{"compound": "TaNbC", "space_group": "P3m1", "method": "AM05", "D(E) averaged from about 0.2 eV below to about 0.2 eV above EF [states/eV per atom]": 0.300, "average vF [10⁵ m/s]": 3.456}
{"compound": "Au2Bi", "space_group": "Fd-3m", "method": "LDA", "D(E) averaged from about 0.2 eV below to about 0.2 eV above EF [states/eV per atom]": 0.226}
{"compound": "face-centered cubic Au", "system": "under 2 GPa pressure", "method": "PBEsol", "D(E) averaged from about 0.2 eV below to about 0.2 eV above EF [states/eV per atom]": 0.282, "average vF [10⁵ m/s]": 13.39, "orientationally averaged unscreened plasma frequency [eV]": 8.989, "directionally averaged resistivity–mean free path product [10⁻¹⁶ Ω m²]": 8.289, "measured": "Au (Fm-3m) at ambient pressure: plasma energy 9.01 eV (unscreened Drude value)"}
{"compound": "Ti2CuAl", "space_group": "I4/mmm, #139", "method": "PBE", "D(E) averaged from about 0.2 eV below to about 0.2 eV above EF [states/eV per atom]": 1.161, "average vF [10⁵ m/s]": 3.217}
{"compound": "Nb4CN2", "space_group": "I4/mmm", "method": "optB88-vdW", "D(E) averaged from about 0.2 eV below to about 0.2 eV above EF [states/eV per atom]": 0.477}
{"compound": "B19 WIr", "method": "PBE", "D(E) averaged from about 0.2 eV below to about 0.2 eV above EF [states/eV per atom]": 0.627, "average vF [10⁵ m/s]": 5.697}
{"compound": "α-Ti", "space_group": "P63/mmc", "system": "+3% biaxial strain in the (0001) plane", "method": "PBEsol", "D(E) averaged from about 0.2 eV below to about 0.2 eV above EF [states/eV per atom]": 1.107, "average vF [10⁵ m/s]": 2.619, "orientationally averaged unscreened plasma frequency [eV]": 3.947, "Drude plasma frequency for light polarized in the basal plane [eV]": 4.056, "Drude plasma energy ħω_p along the c axis [eV]": 3.718, "directionally averaged resistivity–mean free path product [10⁻¹⁶ Ω m²]": 11.62, "measured": "unstrained Ti (P63/mmc): plasma energy 2.52 eV (Drude fit by eye to infrared optical constants)"}
{"compound": "hexagonal close-packed Os", "method": "LDA", "D(E) averaged from about 0.2 eV below to about 0.2 eV above EF [states/eV per atom]": 0.567, "average vF [10⁵ m/s]": 8.094}
{"compound": "Mo3Ag", "space_group": "Cmmm", "method": "PBEsol", "D(E) averaged from about 0.2 eV below to about 0.2 eV above EF [states/eV per atom]": 0.660, "average vF [10⁵ m/s]": 5.898, "Voigt–Reuss–Hill shear modulus [GPa]": 50.59, "Young's modulus (Voigt–Reuss–Hill average) [GPa]": 141.1, "orientationally averaged unscreened plasma frequency [eV]": 6.685, "directionally averaged resistivity–mean free path product [10⁻¹⁶ Ω m²]": 7.640}
{"compound": "CSi5", "space_group": "I-4m2, #119", "method": "SCAN", "remark": "doubtful", "D(E) averaged from about 0.2 eV below to about 0.2 eV above EF [states/eV per atom]": 0.030}
{"compound": "A15 V3Sb", "method": "rev-vdW-DF2", "remark": "doubtful", "D(E) averaged from about 0.2 eV below to about 0.2 eV above EF [states/eV per atom]": 0.567}
{"compound": "AlB2-type ScB2", "method": "r2SCAN", "D(E) averaged from about 0.2 eV below to about 0.2 eV above EF [states/eV per atom]": 0.281, "average vF [10⁵ m/s]": 6.308, "orientationally averaged unscreened plasma frequency [eV]": 5.589, "Drude plasma frequency for light polarized in the basal plane [eV]": 5.713, "Drude plasma energy ħω_p along the c axis [eV]": 5.333, "directionally averaged resistivity–mean free path product [10⁻¹⁶ Ω m²]": 10.52}
{"compound": "LuCdGe", "space_group": "P63mc", "method": "PBEsol", "D(E) averaged from about 0.2 eV below to about 0.2 eV above EF [states/eV per atom]": 0.340, "orientationally averaged unscreened plasma frequency [eV]": 4.337, "Drude plasma frequency for light polarized in the basal plane [eV]": 4.194, "Drude plasma energy ħω_p along the c axis [eV]": 4.609, "directionally averaged resistivity–mean free path product [10⁻¹⁶ Ω m²]": 17.37, "basal-plane ρλ [10⁻¹⁶ Ω m²]": 18.07}
{"compound": "WMoGeSi", "space_group": "Pmm2, #25", "method": "r2SCAN", "D(E) averaged from about 0.2 eV below to about 0.2 eV above EF [states/eV per atom]": 0.341, "average vF [10⁵ m/s]": 4.312, "orientationally averaged unscreened plasma frequency [eV]": 3.486, "directionally averaged resistivity–mean free path product [10⁻¹⁶ Ω m²]": 19.61}
{"compound": "cubic TiC", "method": "PBEsol", "D(E) averaged from about 0.2 eV below to about 0.2 eV above EF [states/eV per atom]": 0.151, "average vF [10⁵ m/s]": 5.609, "Voigt–Reuss–Hill shear modulus [GPa]": 190.2, "Young's modulus (Voigt–Reuss–Hill average) [GPa]": 461.0, "elastic tensor component C11 [GPa]": 556.3, "elastic tensor component C12 [GPa]": 121.8, "measured": "shear modulus 186 GPa (single crystal, 298 K), Young's modulus 460 GPa (cubic, ceramic, approximate), C11 500 GPa (NaCl structure), C12 113 GPa (NaCl structure)"}
{"compound": "TiNbN2", "space_group": "P-6m2, #187", "method": "PBEsol", "D(E) averaged from about 0.2 eV below to about 0.2 eV above EF [states/eV per atom]": 0.601, "average vF [10⁵ m/s]": 2.517, "Voigt–Reuss–Hill shear modulus [GPa]": 188.4, "Young's modulus (Voigt–Reuss–Hill average) [GPa]": 468.4, "elastic tensor component C11 [GPa]": 558.8, "elastic tensor component C12 [GPa]": 185.6}
{"compound": "YCo2Si2", "space_group": "I4/mmm, #139", "method": "LDA", "D(E) averaged from about 0.2 eV below to about 0.2 eV above EF [states/eV per atom]": 0.570}
{"compound": "TiAlRu2", "space_group": "P4/mmm, #123", "method": "LDA (VWN)", "D(E) averaged from about 0.2 eV below to about 0.2 eV above EF [states/eV per atom]": 0.633, "average vF [10⁵ m/s]": 3.832}
{"compound": "D022 NbAl3", "system": "under 15 GPa pressure", "method": "PBE", "remark": "doubtful", "D(E) averaged from about 0.2 eV below to about 0.2 eV above EF [states/eV per atom]": 0.117}
{"compound": "Pt2In3", "space_group": "P-3m1, #164", "method": "r2SCAN", "D(E) averaged from about 0.2 eV below to about 0.2 eV above EF [states/eV per atom]": 0.206, "orientationally averaged unscreened plasma frequency [eV]": 5.407, "Drude plasma frequency for light polarized in the basal plane [eV]": 5.897, "Drude plasma energy ħω_p along the c axis [eV]": 4.259, "directionally averaged resistivity–mean free path product [10⁻¹⁶ Ω m²]": 18.49, "basal-plane ρλ [10⁻¹⁶ Ω m²]": 15.79}
{"compound": "CsCdH3", "space_group": "Pm-3m", "method": "PBE", "D(E) averaged from about 0.2 eV below to about 0.2 eV above EF [states/eV per atom]": 0.075}
{"compound": "ScPd3", "space_group": "Pm-3m, #221", "system": "using the TiPd3 cell parameters", "method": "LDA", "D(E) averaged from about 0.2 eV below to about 0.2 eV above EF [states/eV per atom]": 0.668, "average vF [10⁵ m/s]": 3.789}
{"compound": "β-Sn", "space_group": "I41/amd", "system": "-0.8% biaxial strain in the (001) plane", "method": "PBEsol+SOC", "D(E) averaged from about 0.2 eV below to about 0.2 eV above EF [states/eV per atom]": 0.453, "average vF [10⁵ m/s]": 12.84}
{"compound": "Cr3Si-type Nb3Sb", "system": "uniaxial strain ε = -3.6% along [001]", "method": "vdW-DF2", "remark": "doubtful", "D(E) averaged from about 0.2 eV below to about 0.2 eV above EF [states/eV per atom]": 0.470}
{"compound": "ScYN2", "space_group": "P4/nmm, #129", "system": "using the ScInN2 cell parameters", "method": "PBEsol", "D(E) averaged from about 0.2 eV below to about 0.2 eV above EF [states/eV per atom]": 0.035}
{"compound": "WTaSi", "space_group": "Ima2", "system": "on the lattice of HfTaSi", "method": "PBE", "D(E) averaged from about 0.2 eV below to about 0.2 eV above EF [states/eV per atom]": 0.786}
{"compound": "AgLi", "space_group": "I41/amd, #141", "method": "PBEsol", "D(E) averaged from about 0.2 eV below to about 0.2 eV above EF [states/eV per atom]": 0.318, "average vF [10⁵ m/s]": 8.881, "orientationally averaged unscreened plasma frequency [eV]": 6.834, "Drude plasma frequency for light polarized in the basal plane [eV]": 6.254, "Drude plasma energy ħω_p along the c axis [eV]": 7.868, "directionally averaged resistivity–mean free path product [10⁻¹⁶ Ω m²]": 10.42}
{"compound": "gamma-MoC", "system": "under 2.5 GPa pressure", "method": "PBEsol", "D(E) averaged from about 0.2 eV below to about 0.2 eV above EF [states/eV per atom]": 0.206, "average vF [10⁵ m/s]": 5.775, "Voigt–Reuss–Hill shear modulus [GPa]": 261.4, "Young's modulus (Voigt–Reuss–Hill average) [GPa]": 639.0, "elastic tensor component C11 [GPa]": 667.6, "elastic tensor component C12 [GPa]": 234.0}
{"compound": "alpha-NiS", "space_group": "P63/mmc, #194", "method": "PBEsol", "D(E) averaged from about 0.2 eV below to about 0.2 eV above EF [states/eV per atom]": 0.644, "average vF [10⁵ m/s]": 3.385, "orientationally averaged unscreened plasma frequency [eV]": 4.648, "Drude plasma frequency for light polarized in the basal plane [eV]": 3.989, "Drude plasma energy ħω_p along the c axis [eV]": 5.744, "directionally averaged resistivity–mean free path product [10⁻¹⁶ Ω m²]": 10.54}
{"compound": "Ta2NbN3", "space_group": "P-6m2, #187", "method": "PBEsol", "D(E) averaged from about 0.2 eV below to about 0.2 eV above EF [states/eV per atom]": 0.067, "Voigt–Reuss–Hill shear modulus [GPa]": 248.4, "Young's modulus (Voigt–Reuss–Hill average) [GPa]": 604.6, "elastic tensor component C11 [GPa]": 652.9, "elastic tensor component C12 [GPa]": 216.7, "elastic tensor component C13 [GPa]": 157.4}
{"compound": "AgCuRu", "space_group": "P3m1, #156", "system": "using the AgCuAl cell parameters", "method": "r2SCAN", "D(E) averaged from about 0.2 eV below to about 0.2 eV above EF [states/eV per atom]": 0.994, "average vF [10⁵ m/s]": 3.750, "orientationally averaged unscreened plasma frequency [eV]": 5.787, "Drude plasma frequency for light polarized in the basal plane [eV]": 6.261, "Drude plasma energy ħω_p along the c axis [eV]": 4.698, "directionally averaged resistivity–mean free path product [10⁻¹⁶ Ω m²]": 7.236}
{"compound": "Ta3VC2", "space_group": "P3m1, #156", "method": "RPBE", "D(E) averaged from about 0.2 eV below to about 0.2 eV above EF [states/eV per atom]": 0.326}